When ZnSnO2 (P21/m) is calculated with PBE, the calculated min. direct gap is 1.491 eV. We ran r2SCAN+rVV10 on monoclinic tantalum vanadium oxide TaVO5 (P2_1/m) and found that its calculated min. direct gap is 2.402 eV. We ran PBE on cubic Pb2TiSiO6 (Fm-3m) and found that its heat of formation is -2.07 eV atom⁻¹. When monoclinic hafnium platinum sulfide HfPtS4 (P2/m) is calculated with HSE06, the calculated band gap is 1.47 eV. We ran vdW-DF-cx on tetragonal calcium silicide CaSi2 (I4_1/amd) and found that its atomic volume is 20.5 Å³ per atom. In the lab, CaSi2 (P-3m1) shows a volume of 22.25 Å³/atom (diffraction). When HfNbN2 (P-6m2) is calculated with SevenNet-0 (machine-learned potential), the Hill-averaged shear modulus GH is 95.71 GPa, the Hill-averaged Young's modulus is 258.8 GPa, the single-crystal elastic constant C11 is 368.5 GPa, the single-crystal elastic constant C12 is 231.2 GPa, the single-crystal elastic constant C13 is 231.4 GPa and the single-crystal elastic constant C33 is 541.1 GPa. We ran PBEsol on orthorhombic Ta-V-W compound TaVW2 (Pmmm) and found that its lowest Γ-point phonon frequency excluding acoustic modes (imaginary reported as negative) is 145.0 1/cm. When orthorhombic Ge3Si7 (Imm2) (biaxially strained by +0.8% in the (001) plane) is calculated with PBEsol, the total energy per atom referenced to zero strain is 1.290 meV atom⁻¹ and the average in-plane normal stress (+ tensile, − compressive) is 1.231 GPa. We ran PET-OMAD-S+D3(BJ) (machine-learned potential) on rhombohedral Sc3InS3Se3 (R3m) and found that its heat of formation is -1.52 eV atom⁻¹. When CuAu-ordered AlInAs2 (biaxially strained by +1.2% in the (001) plane) is calculated with PBEsol, the mh* (harmonic average over directions) is 0.104 mₑ, the total energy per atom referenced to zero strain is 1.970 meV atom⁻¹ and the average in-plane normal stress (+ tensile, − compressive) is 1.033 GPa. We ran LDA on tetragonal Si3Sn (P-4m2) (remark: without LO-TO splitting) and found that its maximum zone-center phonon frequency (no LO-TO splitting) is 459 1/cm. We ran PBEsol on wurtzite AlP (P63mc) (-1% uniaxial strain along [1-100]) and found that its average strain perpendicular to the loading direction is 0.265 %. We ran PBE on orthorhombic tantalum niobium sulfide TaNbS5 (Imma) (pressurized to 0.5 GPa) and found that its longest Ta bond length in the first coordination shell is 2.649 Å and its relative volume variation is -0.668 %. When tetragonal barium strontium titanium oxide BaSrTi2O6 (P4/mmm) (+0.5% [001] uniaxial strain) is calculated with rigid-ion Morse (force field), the atomic volume is 12.5 Å³ per atom. We ran LDA on monoclinic gallium aluminum oxide Ga3AlO6 (Cm) (biaxially strained by -0.5% in the (001) plane) and found that its mh* (harmonic average over directions) is 3.158 mₑ. We ran PBE on Fe3Sn (Fm-3m) (remark: without LO-TO splitting) and found that its maximum zone-center phonon frequency (no LO-TO splitting) is 242 1/cm. We ran PBE on monoclinic Pb3SeTe2 (C2/m) (C2/m-ordered) (remark: doubtful: it includes the strain energy of another functional's geometry) and found that its energy relative to the ordered Immm structure is -3.684 meV atom⁻¹. When Ba3ZnP2S (P4/mmm) is calculated with PET-MAD-S 1.6 (machine-learned potential), the heat of formation is -1.47 eV atom⁻¹. When hexagonal Ta-Fe-In compound TaFe6In6 (P6/mmm) is calculated with PBE, the maximum local spin moment is 2.330 μ_B. We ran RPBE on Ni3O2F4 (Pmn21) (remark: not the ground state) and found that its magnetization M is 0.47 Bohr magnetons per atom. When anti-NiAs-type NbN (+2.4% [0001] uniaxial strain) is calculated with PET-MAD-S 1.6 (machine-learned potential), the total energy per atom referenced to zero strain is 11.09 meV atom⁻¹ and the stress along the uniaxial loading direction (positive for tension) is 14.12 GPa. When orthorhombic gallium aluminum arsenide Ga3AlAs4 (Amm2) (pressurized to 2 GPa) is calculated with GW (G0W0@PBE), the calculated min. direct gap is 1.354 eV. In the lab, Ga0.75Al0.25As (alloy, F-43m) shows a band gap of 1.81 eV (film, 300 K, direct, reflectivity). We ran PET-OMAD-S (machine-learned potential) on δ′-Ti2N (I4_1/amd) and found that its heat of formation is -1.48 eV atom⁻¹. Experimentally, Ti2N (P42/mnm) has a formation enthalpy of -397.4 kJ/mol, or -1.373 eV/atom (handbook value quoted as experimental). We ran SevenNet-l3i5 (machine-learned potential) on cubic Ba2PrSbO6 (Fm-3m) ((110) plane strained biaxially by +2.4%, remaining dimensions unchanged) and found that its total energy per atom referenced to zero strain is 15.36 meV atom⁻¹ and its average in-plane normal stress (+ tensile, − compressive) is 5.791 GPa.